DFT results

Calculations on Sc3CuRu2 (P-3m1) with r2SCAN (remark: doubtful: it includes the strain energy of another functional's geometry) yield a formation energy from the elements of -0.53 eV atom⁻¹.

With optB86b-vdW, we obtain for CoRu (Cmcm) (remark: doubtful: it includes the strain energy of another functional's geometry) a formation energy from the elements of 0.13 eV atom⁻¹.

With PET-OMat-S (machine-learned potential), we obtain for Zr2Ti2VN5 (Immm) (remark: not the ground state) a formation energy from the elements of -1.58 eV atom⁻¹.

Calculations on ScGaAl2O6 (R3) with SevenNet-l3i5 (machine-learned potential) yield a formation energy from the elements of -2.81 eV atom⁻¹.

Calculations on CsGaS2-mC16 with SCAN (remark: doubtful: it includes the strain energy of another functional's geometry) yield a formation energy from the elements of -1.26 eV atom⁻¹.

Experiment gives RhGe (Pnma) a formation enthalpy of -110 kJ/mol (by direct synthesis calorimetry). Calculations on B31 RhGe with rev-vdW-DF2 (remark: doubtful: it includes the strain energy of another functional's geometry) yield a formation energy from the elements of -0.54 eV atom⁻¹.

With PBE, we obtain for ordered Ga0.8Al0.2As0.2P0.4Sb0.4 (Cm) a formation energy from the elements of -0.28 eV atom⁻¹.

Calculations on TiSi2O6 (C222) with LAK (remark: doubtful: it includes the strain energy of another functional's geometry) yield a formation energy from the elements of -3.11 eV atom⁻¹.

With r2SCAN+rVV10, we obtain for MoSeS (C2/m) (remark: doubtful: it includes the strain energy of another functional's geometry) a formation energy from the elements of -0.90 eV atom⁻¹.

Calculations on TaMoS2Se2 (Cm) with LDA (remark: doubtful: it includes the strain energy of another functional's geometry) yield a formation energy from the elements of -0.97 eV atom⁻¹.

With PBEsol, we obtain for Ta2Nb4O15 (Cm) a formation energy from the elements of -2.78 eV atom⁻¹.

Calculations on ordered In0.5Ga0.25Al0.25N (P3m1) with optB88-vdW (remark: doubtful: it includes the strain energy of another functional's geometry) yield a formation energy from the elements of -0.51 eV atom⁻¹.